First-principles data

trigonal HfTiSe$_{4}$ [P$\bar{3}$m1], bismuth on the selenium site (next to 3 Ti), on 1 of 16 sublattice sites
functional: r²SCAN+D3(BJ)
unit-cell parameter a: 3.654 Å
c: 12.35 Å
doped-site bond distance d$_{avg}$, averaged over the 3 nearest neighbours: 2.928 Å
per-atom volume change ΔV/V$_{0}$: 1.319 %

monoclinic Ti$_{3}$NiSi$_{4}$ [Pm]
functional: DFT (PBE)
unit-cell parameter a: 4.967 Å
b-axis length: 3.831 Å
c: 6.109 Å
lattice parameter β (conventional cell): 101.7 °

hexagonal TiMoN$_{2}$ [P$\bar{6}$], indium on the molybdenum site (site 1 of 3), on 1 of 9 sublattice sites
functional: DFT (r2SCAN)
unit-cell parameter a: 5.102 Å
c: 5.711 Å
doped-site bond distance d$_{avg}$, averaged over the 6 nearest neighbours: 2.231 Å
per-atom volume change ΔV/V$_{0}$: 1.837 %

orthorhombic MnCoB$_{4}$ [Pmm2], aluminum on the cobalt site, on 1 of 4 sublattice sites
functional: DFT (PBEsol)
unit-cell parameter a: 2.787 Å
b-axis length: 4.413 Å
c: 3.795 Å
doped-site bond distance d$_{avg}$, averaged over the 8 nearest neighbours: 2.168 Å
per-atom volume change ΔV/V$_{0}$: 2.334 %

cubic Ti$_{6}$Ir$_{7}$Al$_{16}$ [Fm$\bar{3}$m]
functional: DFT (PBE)
unit-cell parameter a: 12.15 Å

tetragonal MoGeSi [I4mm], niobium on the molybdenum site, on 1 of 9 sublattice sites
functional: DFT (PBEsol)
unit-cell parameter a: 3.252 Å
c: 8.050 Å
doped-site bond distance d$_{avg}$, averaged over the 10 nearest neighbours: 2.674 Å
per-atom volume change ΔV/V$_{0}$: 0.878 %

orthorhombic Mg$_{5}$ZnO$_{6}$ [Cmmm], bismuth on the magnesium site (site 2 of 3), on 1 of 10 sublattice sites
functional: DFT (PBEsol)
unit-cell parameter a: 4.362 Å
b-axis length: 13.22 Å
c: 4.316 Å
doped-site bond distance d$_{avg}$, averaged over the 6 nearest neighbours: 2.332 Å
per-atom volume change ΔV/V$_{0}$: 10.30 %

InAlS3 [R-3], Sn substituting for Al, 1 in 6
functional: DFT (PBEsol)
unit-cell parameter a: 6.338 Å
c: 17.24 Å
doped-site bond distance d$_{avg}$, averaged over the 6 nearest neighbours: 2.608 Å
per-atom volume change ΔV/V$_{0}$: 3.023 %

zinc-blende MgSe [F-43m], Au substituting for Mg, 1 in 27
functional: DFT (PBEsol)
unit-cell parameter a: 5.935 Å
doped-site bond distance d$_{avg}$, averaged over the 4 nearest neighbours: 2.582 Å
per-atom volume change ΔV/V$_{0}$: -0.087 %

MgZrInC [P-6m2]
functional: DFT (r2SCAN)
unit-cell parameter a: 3.380 Å
c: 14.87 Å

EuO, (110)-oriented film, roughly 9 angstroms thick
functional: DFT (PBEsol)
unit-cell parameter a: 3.512 Å
b-axis length: 4.967 Å
mean NN distance: 2.379 Å
out-of-plane distance between the outermost atoms: 7.066 Å

C40 CrSi$_{2}$
functional: DFT (PBE)
unit-cell parameter a: 4.405 Å
c: 6.361 Å
density: 5.042 g/cc
mean NN distance: 2.471 Å
min. internuclear distance: 2.470 Å
experiment: a = 4.42 Å (γ hP9), density 4910 kg/m³ (C40)

orthorhombic CdZnSSe [Pmm2]
functional: DFT (PBE)
unit-cell parameter a: 4.072 Å
b-axis length: 4.122 Å
c: 5.881 Å

tetragonal WSi$_{2}$ [I4/mmm], arsenic on the silicon site, 10% As doping
functional: DFT (PBE)
unit-cell parameter a: 3.246 Å
c: 7.928 Å
doped-site bond distance d$_{avg}$, averaged over the 10 nearest neighbours: 2.679 Å
per-atom volume change ΔV/V$_{0}$: 1.789 %

rhombohedral Zn$_{2}$SeTe [R3m]
functional: DFT (r2SCAN)
unit-cell parameter a: 4.170 Å
c: 20.39 Å

rhombohedral InGaPAs [R3m]
functional: DFT (PBE)
unit-cell parameter a: 4.141 Å
c: 20.28 Å
density: 4.804 g/cc
mean NN distance: 2.460 Å
min. internuclear distance: 2.382 Å

hcp Pd [P63/mmc]
functional: DFT (PBEsol)
unit-cell parameter a: 2.725 Å
c: 4.566 Å
density: 12.04 g/cc
mean NN distance: 2.725 Å
min. internuclear distance: 2.725 Å
experiment: Pd (cubic, Fm-3m): density 12.02 g/cm³ (293 K)

L12 Fe$_{3}$Pd
functional: DFT (PBE)
unit-cell parameter a: 3.737 Å
density: 8.716 g/cc
mean NN distance: 2.643 Å
min. internuclear distance: 2.643 Å
experiment: a = 3.818 Å (diffraction)

MnPS3 [C2/m]
functional: rev-vdW-DF2
unit-cell parameter a: 5.994 Å
b-axis length: 10.40 Å
c: 6.698 Å
experiment: a = 6.077, b = 10.55, c = 6.805 Å (monoclinic layered, powder XRD, on the paper's own axes)

MgPb7S8 [P2/m]
functional: DFT (PBEsol)
unit-cell parameter a: 7.150 Å
b-axis length: 4.107 Å
c: 13.65 Å
lattice parameter β (conventional cell): 100.3 °

ScAl3O6 [R3], N substituting for O (site 1 of 2), 1 in 24
functional: DFT (PBEsol)
unit-cell parameter a: 4.925 Å
c: 13.24 Å
doped-site bond distance d$_{avg}$, averaged over the 4 nearest neighbours: 2.026 Å
per-atom volume change ΔV/V$_{0}$: 0.606 %

tetragonal KLaTi$_{2}$O$_{6}$ [I$\bar{4}$2m]
functional: DFT (PBEsol)
unit-cell parameter a: 5.464 Å
c: 7.845 Å
density: 5.242 g/cc
mean NN distance: 2.078 Å
min. internuclear distance: 1.954 Å

Mg3Zn2O5 [R-3m], P substituting for O (site 3 of 3), 1 in 20
functional: DFT (PBEsol)
unit-cell parameter a: 3.033 Å
c: 37.35 Å
doped-site bond distance d$_{avg}$, averaged over the 6 nearest neighbours: 2.317 Å
per-atom volume change ΔV/V$_{0}$: 4.491 %

HfZr2N3 [P-3m1], C substituting for N (site 4 of 4), 1 in 18
functional: DFT (PBE)
unit-cell parameter a: 3.182 Å
c: 16.46 Å
doped-site bond distance d$_{avg}$, averaged over the 6 nearest neighbours: 2.292 Å
per-atom volume change ΔV/V$_{0}$: 0.410 %

beta-TiCl$_{3}$ [P6$_{3}$/mcm]
functional: PBE+D3(BJ)
unit-cell parameter a: 6.204 Å
c: 5.640 Å
experiment: a = 6.27, c = 5.82 Å (β, X-ray diffraction)

monoclinic GeHf$_{3}$O$_{8}$ [C2]
functional: DFT (PBE)
unit-cell parameter a: 8.769 Å
b-axis length: 8.769 Å
c: 8.774 Å

SbGaSe$_{2}$S, 2D sheet
functional: DFT (PBEsol)
unit-cell parameter a: 3.811 Å
mean NN distance: 2.613 Å
out-of-plane distance between the outermost atoms: 6.288 Å
mean separation ⟨d⟩ between sulfur and its 3 closest neighbors: 2.634 Å

Ca3GaAl2Sb [Imm2]
functional: DFT (PBE)
unit-cell parameter a: 4.307 Å
b-axis length: 4.575 Å
c: 19.19 Å
density: 3.212 g/cc
mean NN distance: 2.868 Å
min. internuclear distance: 2.526 Å

tetragonal Hf$_{2}$ZrTiO$_{8}$ [I$\bar{4}$]
functional: DFT (PBEsol)
unit-cell parameter a: 4.999 Å
c: 10.32 Å
density: 8.039 g/cc
mean NN distance: 1.972 Å
mean separation ⟨d⟩ between hafnium and its 4 closest neighbors: 2.103 Å

trigonal W$_{2}$S$_{3}$Se [P3m1], phosphorus on the sulfur site (site 3 of 3), on 1 of 12 sublattice sites
functional: PBE+D3(BJ)
unit-cell parameter a: 3.196 Å
c: 12.11 Å
doped-site bond distance d$_{avg}$, averaged over the 3 nearest neighbours: 2.425 Å
per-atom volume change ΔV/V$_{0}$: -0.808 %

ThCl4 [I41/amd]
functional: DFT (r2SCAN)
unit-cell parameter a: 8.540 Å
c: 7.602 Å
experiment: a = 8.49, c = 7.483 Å (tetragonal)

TaNbMo2Al12 [Pmmm], V substituting for Mo, 1 in 4
functional: DFT (r2SCAN)
unit-cell parameter a: 3.788 Å
b-axis length: 7.654 Å
c: 8.397 Å
doped-site bond distance d$_{avg}$, averaged over the 12 nearest neighbours: 2.760 Å
per-atom volume change ΔV/V$_{0}$: -0.361 %